First-principles data

perovskite-type YRh3B (space group Pm-3m) (+3% biaxial strain in the (110) plane) was studied in PBE, where its theoretical band gap equals 0.00 eV. Measurements on unstrained YRh3B (Pm-3m) find a band gap of 0 eV (a metal, no gap). Within r2SCAN, SnSe (space group Pm-3m) is found to have a density of states within about 0.2 eV of the Fermi level of 0.463 states/eV per atom, a mean Fermi velocity of 6.701 10⁵ m/s and an energy relative to the rocksalt structure of 304.5 meV/atom. CoP<sub>6</sub>Te<sub>2</sub> (space group P-62m) was studied in PBE, where its energy of formation equals 0.39 eV per atom. tetragonal BiOBr (space group P4/nmm) (+0.75% uniaxial strain along [100]) was studied in r2SCAN+D3(BJ), where its mean electron mass equals 0.37 electron masses. AgCuHgI4 (space group P222) (+2% biaxial strain in the (001) plane, other dimensions held) was studied in PBE, where its energy relative to the unstrained cell equals 2.837 meV/atom and its mean in-plane stress, positive in tension equals 0.630 GPa. Within PBEsol, Al<sub>4</sub>Hf<sub>3</sub>C<sub>6</sub> (space group R-3m) (-1.5% biaxial strain in the (0001) plane) is found to have a strain normal to the (0001) plane of 0.666 %. Pb<sub>2</sub>SnTaO<sub>6</sub> (space group P4/mmm) was studied in PBE, where its density of states within about 0.2 eV of the Fermi level equals 0.294 states/eV per atom. MgPbBi2 (space group P4/mmm) (+2.4% biaxial strain in the (001) plane) was studied in r2SCAN, where its density of states within about 0.2 eV of the Fermi level equals 0.443 states/eV per atom. SrMnIn<sub>2</sub> (space group I4/mmm) was studied in MACE-MPA-0 (machine-learned potential) (remark: not the ground state), where its bulk modulus equals 32 GPa. Within r2SCAN, ordered Ba<sub>0.5</sub>Sr<sub>0.5</sub>Hf<sub>0.5</sub>Zr<sub>0.5</sub>O<sub>3</sub> (space group P4/nmm) is found to have an energy of formation of -3.60 eV per atom. NiVAs<sub>2</sub> (space group Pmn2<sub>1</sub>) (-0.8% uniaxial strain along [100]) was studied in PBEsol, where its lattice constant a equals 3.340 Å, its lattice constant b equals 5.552 Å, its lattice constant c equals 6.162 Å, its density equals 7.541 g/cm³, its mean distance to the nearest neighbour equals 2.393 Å and its shortest distance from Ni to its first shell of neighbours equals 2.397 Å. La2ZnSnO6 (space group P4/mmm) was studied in PBEsol (remark: doubtful), where its hole mass (harmonic mean over directions) equals 0.677 m_e. LiHV2O6 (space group R3) (on the lattice of LiHNb2O6) was studied in PET-OMAD-S (machine-learned potential), where its lowest optical phonon at the zone centre (negative if imaginary) equals -1453 cm⁻¹. Within RPBE, BaCuFeAs2 (space group F222) (on the lattice of BaAgFeAs2) is found to have a net moment of 0.00 μB per atom. Within PBE, Er<sub>6</sub>Mn<sub>23</sub>C (space group Fm-3m) is found to have a lattice constant a of 11.99 Å. Ti<sub>3</sub>W<sub>3</sub>Ir<sub>2</sub> (space group Pmm2) (+1.2% biaxial strain in the (001) plane) was studied in PBEsol, where its volume equals 15.4 Å³ per atom. A sheet of ZrPtS<sub>2</sub>Se<sub>2</sub> (+4.5% uniaxial strain along a shortest lattice vector, other dimensions held) was studied in GFN1-xTB (tight binding), where its theoretical smallest direct gap equals 0.630 eV. Within HSE06@PBE, PbGeSSe (space group Pmc2<sub>1</sub>) (-1.5% biaxial strain in the (010) plane) is found to have a theoretical band gap of 1.12 eV. Hf<sub>2</sub>WTi<sub>2</sub>C<sub>5</sub> (space group R3m) was studied in PBE, where its volume equals 11.1 Å³ per atom. In<sub>2</sub>SbI (space group P6<sub>3</sub>mc) (+1% biaxial strain in the (0001) plane) was studied in PBE+D3(BJ), where its theoretical band gap equals 0.59 eV. Within PBEsol, AuGaZr<sub>2</sub>O<sub>6</sub> (space group Pmm2) (remark: doubtful) is found to have a hole mass (harmonic mean over directions) of 2.319 m_e. Within PBEsol, LiBaP (space group P-6m2) is found to have a density of 3.933 g/cm³, a mean distance to the nearest neighbour of 2.809 Å, a lattice constant a of 4.380 Å, a lattice constant c of 4.454 Å and a mean distance from the P site to its 3 nearest neighbours of 2.529 Å. Within PBE, ordered Sn<sub>0.25</sub>Ge<sub>0.75</sub>I<sub>2</sub> (space group P-6m2) is found to have a hole mass (harmonic mean over directions) of 1.151 m_e. Within r2SCAN, NbZr<sub>2</sub>TiO<sub>8</sub> (space group P-4m2) is found to have a largest spin moment on one atom of 0.427 μB. TiBiAl<sub>2</sub>O<sub>6</sub> (space group R32) was studied in MACE-MPA-0 (machine-learned potential), where its lowest optical phonon at the zone centre (negative if imaginary) equals -244.6 cm⁻¹. Within PET-OMat-S (machine-learned potential), Y3Sc3InN7 (space group R3m) is found to have a volume of 13.1 Å³ per atom. sylvanite (AuAgTe<sub>4</sub>) (+0.75% uniaxial strain along [010]) was studied in PET-OMAD-S+D3(BJ) (machine-learned potential) (remark: doubtful: it relaxed to a cell whose proportions differ from the given one's by over 8%), where its volume equals 24.4 Å³ per atom. When unstrained AuAgTe4 (P2/c) is measured, the volume is 27.81 Å³/atom (diffraction). Within PBE+U, Sr5Mn2SbO10 (space group I4/mmm) is found to have an energy of formation of -2.59 eV per atom. Within PBE, ordered Mg<sub>0.5</sub>Zn<sub>0.5</sub>O (space group P3m1) (at 10 GPa) is found to have a change in volume of -6.821 %. rock-salt TiN (space group Fm-3m) was studied in PBEsol, where its elastic constant C44 equals 170.0 GPa. As measured, TiN (Fm-3m) has a C44 of 163 GPa (cubic). Within SevenNet-0 (machine-learned potential), Pb<sub>2</sub>ZrSnO<sub>6</sub> (space group P4/mmm) (remark: without LO-TO splitting) is found to have a top optical phonon of 717 cm⁻¹. Within PBE, In<sub>4</sub>AlGa<sub>3</sub>N<sub>7</sub>P (space group Pm) (+1.5% biaxial strain in the (001) plane) is found to have a lattice constant a of 8.253 Å, a lattice constant b of 3.508 Å, a lattice constant c of 8.248 Å, a density of 5.741 g/cm³, a mean distance to the nearest neighbour of 2.055 Å and a shortest distance from P to its first shell of neighbours of 2.288 Å.